We ran DFT (LDA) on YFe₂Sn₂ (I4/mmm) (on the lattice of YPd2Sn2) and found that its N(E) within ~0.2 eV of E_F is 1.397 states/eV per atom, its degree of spin polarisation around E_F is -64.03 % and its maximum local spin moment is 2.322 μ_B.

When FeCo₃Pd₃ (R3m) is calculated with DFT (PBEsol), the formation energy from the elements is 0.1 eV per atom.

We ran hybrid DFT (HSE06) on Ca₂SbH (P4/nmm) and found that its V/N is 23 Å^3/atom.

When NbW₅ (C2/m) is calculated with DFT (r2SCAN), the ⟨d⟩ from the Nb site to its 8 NNs is 2.776 Å.

When RbNaIrF₆ (P312) is calculated with hybrid DFT (HSE06), the V/N is 19 Å^3/atom.

We ran r2SCAN+rVV10 on NaCuCdS₂ (P3m1) and found that its V/N is 20 Å^3/atom.

When ZnGa₂SnO₆ (R3) (+1% uniaxial strain along [11-20]) is calculated with hybrid DFT (HSE06), the V/N is 11 Å^3/atom.

We ran hybrid DFT (HSE06) on CaCu₄As₂ (P4₂/mnm) and found that its computed band gap E_g is 0.0 eV.

We ran DFT (r2SCAN) on Cs₂Ba₂AsSb (P4mm) (remark: doubtful) and found that its directionally averaged hole effective mass (harmonic mean) is 1.591 mₑ.

When PdFe₈Pt₃ (P2/m) is calculated with DFT (r2SCAN), the aggregate compressional wave velocity V_P is 4.665 km s⁻¹, the S-wave velocity of the polycrystalline material is 2.030 km s⁻¹ and the Debye temperature from elastic constants is 287.6 K.

When LaTa₂Ge₂ (I4/mmm) is calculated with TPSS (remark: doubtful: it includes the strain energy of another functional's geometry), the formation energy from the elements is -0.6 eV per atom.

When nickel(II) selenite (NiSeO₃) (Pnma) is calculated with TM (remark: not the ground state), the net magnetization is 0.4 Bohr magnetons per atom.

In experiments on YB2 (P6/mmm), the volume is 12.12 Å³/atom (diffraction). When AlB2-type yttrium diboride is calculated with PET-OMat-S (machine-learned potential), the V/N is 12 Å^3/atom.

When KFeSe₂ (C2/c) (-0.75% biaxial strain in the (001) plane) is calculated with DFT (PBEsol), the V/N is 25 Å^3/atom.

Experiment gives unstrained LaNiO3 (R-3c) a band gap of 0 eV (a metal, no gap). We ran SOGGA on LaNiO₃ (Imma) (-4.5% biaxial strain in the (001) plane, other dimensions held) and found that its computed band gap E_g is 0.0 eV.

We ran HISS on Cr₇Ge (Pm3̄) (+2% biaxial strain in the (111) plane) and found that its computed band gap E_g is 0.0 eV.